Computed values

When TaN (space group I41md) is calculated with r²SCAN, the high-frequency dielectric constant is 19.3, the ε_ionic is 2.82, the refraction index is 4.39, the optical birefringence is 0.251, the reflectance in the transparent region below the gap is 0.396 and the clamped-ion polarisability is 4.42 Å³ per formula unit. In experiments on TaN (phase not stated), the refractive index is 3.538 (film, at 488 nm).

We ran HSE on LiC5H3O4N2·H2O (space group P1) and found that its high-frequency dielectric constant is 2.63, its refraction index is 1.62, its optical birefringence is 0.333, its reflectance in the transparent region below the gap is 0.056 and its clamped-ion polarisability is 13.8 Å³ per formula unit.

When monoclinic CuSbBO5 (space group C2/c) is calculated with r2SCAN and HSE06 (remark: has imaginary modes), the high-frequency dielectric constant is 3.76, the refraction index is 1.94, the optical birefringence is 0.167, the reflectance in the transparent region below the gap is 0.102, the clamped-ion polarisability is 9.54 Å³ per formula unit and the max. polar LO freq. is 1130 cm^-1.

When orthorhombic BaMgTaN3 (space group Cmcm) is calculated with HSE, the high-frequency dielectric constant is 6.06, the refraction index is 2.46, the optical birefringence is 0.216, the reflectance in the transparent region below the gap is 0.178 and the clamped-ion polarisability is 13.2 Å³ per formula unit.

We ran r2SCAN and HSE06 on AgCrTeO6 (space group Cc) and found that its high-frequency dielectric constant is 6.09, its ε_ionic is 8.37, its refraction index is 2.47, its optical birefringence is 0.420, its reflectance in the transparent region below the gap is 0.179 and its clamped-ion polarisability is 16.2 Å³ per formula unit.

When KF·4H2O (space group P21/c) is calculated with r2SCAN and r2SCAN+rVV10, the high-frequency dielectric constant is 1.90, the ε_ionic is 2.32, the refraction index is 1.38, the optical birefringence is 0.002, the reflectance in the transparent region below the gap is 0.025 and the clamped-ion polarisability is 7.87 Å³ per formula unit.

When Yb2Sn2O7 (space group Fd-3m) is calculated with HSE, the high-frequency dielectric constant is 3.88, the refraction index is 1.97, the optical birefringence is 0.000, the reflectance in the transparent region below the gap is 0.107 and the clamped-ion polarisability is 16.1 Å³ per formula unit.

We ran r²SCAN on trigonal Th2N2S (space group P-3m1) and found that its high-frequency dielectric constant is 7.06, its ε_ionic is 14.8, its refraction index is 2.66, its optical birefringence is 0.011, its reflectance in the transparent region below the gap is 0.205 and its clamped-ion polarisability is 15.5 Å³ per formula unit.

When tetragonal AgBiMo2O8 (space group I-4) is calculated with HSE, the high-frequency dielectric constant is 5.05, the refraction index is 2.25, the optical birefringence is 0.088, the reflectance in the transparent region below the gap is 0.148 and the clamped-ion polarisability is 22.0 Å³ per formula unit.

We ran r2SCAN and r2SCAN+rVV10 on C10H20CaN2O8S2 (space group P-1) and found that its high-frequency dielectric constant is 2.50, its ε_ionic is 1.42, its refraction index is 1.58, its optical birefringence is 0.126, its reflectance in the transparent region below the gap is 0.051 and its clamped-ion polarisability is 30.8 Å³ per formula unit.

When monoclinic Bi2CoSnO6 (space group P2_1/c) is calculated with r2SCAN+U and PBEsol+U, the high-frequency dielectric constant is 6.73, the refraction index is 2.59, the optical birefringence is 0.055, the reflectance in the transparent region below the gap is 0.197, the clamped-ion polarisability is 20.1 Å³ per formula unit and the max. polar LO freq. is 592 cm^-1.

We ran r²SCAN on Bi3W2SbO12 (space group P1) and found that its high-frequency dielectric constant is 5.65, its ε_ionic is 46.4, its refraction index is 2.38, its optical birefringence is 0.074, its reflectance in the transparent region below the gap is 0.166 and its clamped-ion polarisability is 36.3 Å³ per formula unit.

We ran HSE on monoclinic PbZr3O7 (space group P2_1/m) and found that its high-frequency dielectric constant is 4.25, its refraction index is 2.06, its optical birefringence is 0.032, its reflectance in the transparent region below the gap is 0.120 and its clamped-ion polarisability is 20.2 Å³ per formula unit.

When Ba2Mg2P3 (space group C2/m) is calculated with r2SCAN and r2SCAN+rVV10, the high-frequency dielectric constant is 8.12, the ε_ionic is 8.39, the refraction index is 2.85, the optical birefringence is 0.052, the reflectance in the transparent region below the gap is 0.231 and the clamped-ion polarisability is 31.0 Å³ per formula unit.

When cubic K2NaYF6 is calculated with r²SCAN (remark: has imaginary modes), the high-frequency dielectric constant is 1.97, the refraction index is 1.40, the optical birefringence is 0.000, the reflectance in the transparent region below the gap is 0.028, the clamped-ion polarisability is 9.67 Å³ per formula unit and the max. polar LO freq. is 518 cm^-1.

We ran r²SCAN on rhombohedral LaRh(BO3)2 (space group R-3) and found that its high-frequency dielectric constant is 4.35, its ε_ionic is 8.76, its refraction index is 2.09, its optical birefringence is 0.195, its reflectance in the transparent region below the gap is 0.124 and its clamped-ion polarisability is 14.3 Å³ per formula unit.

When BaCo2(P2O7)2 (space group P-1) is calculated with r2SCAN+U and HSE06, the high-frequency dielectric constant is 3.18, the ε_ionic is 6.16, the refraction index is 1.78, the optical birefringence is 0.075, the reflectance in the transparent region below the gap is 0.079 and the clamped-ion polarisability is 28.1 Å³ per formula unit.

When AgBi2SbO6 (space group R3) is calculated with HSE, the high-frequency dielectric constant is 5.14, the refraction index is 2.27, the optical birefringence is 0.078, the reflectance in the transparent region below the gap is 0.150 and the clamped-ion polarisability is 20.3 Å³ per formula unit.

When CaCu2O4 (space group I41/a) is calculated with HSE, the high-frequency dielectric constant is 6.44, the refraction index is 2.54, the optical birefringence is 0.589, the reflectance in the transparent region below the gap is 0.189 and the clamped-ion polarisability is 11.8 Å³ per formula unit.

When monoclinic CrSiF6·4H2O (space group P2_1/c) is calculated with HSE, the high-frequency dielectric constant is 2.07, the refraction index is 1.44, the optical birefringence is 0.045, the reflectance in the transparent region below the gap is 0.032 and the clamped-ion polarisability is 11.1 Å³ per formula unit.

We ran HSE on monoclinic Ba3SrMg4F16 (space group Cm) and found that its high-frequency dielectric constant is 2.14, its refraction index is 1.46, its optical birefringence is 0.027, its reflectance in the transparent region below the gap is 0.035 and its clamped-ion polarisability is 22.4 Å³ per formula unit.

We ran HSE on Ba2Cu2O5 (space group Pna21) and found that its high-frequency dielectric constant is 4.28, its refraction index is 2.07, its optical birefringence is 0.480, its reflectance in the transparent region below the gap is 0.121 and its clamped-ion polarisability is 18.9 Å³ per formula unit.

We ran HSE on monoclinic Cu2CdSiSeS3 (space group Cm) and found that its high-frequency dielectric constant is 6.35, its refraction index is 2.52, its optical birefringence is 0.042, its reflectance in the transparent region below the gap is 0.186 and its clamped-ion polarisability is 24.3 Å³ per formula unit.

When triclinic C12H14N4 (space group P-1) is calculated with HSE, the high-frequency dielectric constant is 3.13, the refraction index is 1.77, the optical birefringence is 0.420, the reflectance in the transparent region below the gap is 0.077 and the clamped-ion polarisability is 23.3 Å³ per formula unit.

When tetragonal Cd2SnGeP4 (space group I-4) is calculated with r²SCAN, the high-frequency dielectric constant is 10.8, the ε_ionic is 2.66, the refraction index is 3.29, the optical birefringence is 0.035, the reflectance in the transparent region below the gap is 0.285 and the clamped-ion polarisability is 35.1 Å³ per formula unit.

We ran r²SCAN on tetragonal In2AlP3 (space group I-4m2) and found that its high-frequency dielectric constant is 8.73, its ε_ionic is 2.69, its refraction index is 2.95, its optical birefringence is 0.010, its reflectance in the transparent region below the gap is 0.244 and its clamped-ion polarisability is 24.6 Å³ per formula unit.

We ran r²SCAN on trigonal Li2BaMg(PO4)2 (space group P-3) and found that its high-frequency dielectric constant is 2.80, its ε_ionic is 5.63, its refraction index is 1.67, its optical birefringence is 0.018, its reflectance in the transparent region below the gap is 0.063 and its clamped-ion polarisability is 13.9 Å³ per formula unit.

We ran HSE on 4H-zinc monoselenide and found that its high-frequency dielectric constant is 6.00, its refraction index is 2.45, its optical birefringence is 0.011, its reflectance in the transparent region below the gap is 0.177 and its clamped-ion polarisability is 6.79 Å³ per formula unit. In experiments on ZnSe (F-43m), the electronic permittivity is 5.9 and the refractive index is 2.41 (at 10600 nm).

When rhombohedral Sr3PbNiO6 (space group R-3c) is calculated with r2SCAN+U and HSE06, the high-frequency dielectric constant is 4.22, the ε_ionic is 9.27, the refraction index is 2.05, the optical birefringence is 0.201, the reflectance in the transparent region below the gap is 0.119 and the clamped-ion polarisability is 19.1 Å³ per formula unit.

When monoclinic Li2B2Se5 (space group C2/c) is calculated with HSE, the high-frequency dielectric constant is 6.25, the refraction index is 2.50, the optical birefringence is 0.294, the reflectance in the transparent region below the gap is 0.184 and the clamped-ion polarisability is 25.4 Å³ per formula unit.

We ran HSE on delafossite PrCuO2 and found that its high-frequency dielectric constant is 4.06, its refraction index is 2.02, its optical birefringence is 0.132, its reflectance in the transparent region below the gap is 0.114 and its clamped-ion polarisability is 8.54 Å³ per formula unit.

When trigonal Mn4Ta2O9 (space group P-3c1) is calculated with r2SCAN+U and HSE06, the high-frequency dielectric constant is 4.28, the ε_ionic is 11.9, the refraction index is 2.07, the optical birefringence is 0.065, the reflectance in the transparent region below the gap is 0.121 and the clamped-ion polarisability is 22.0 Å³ per formula unit.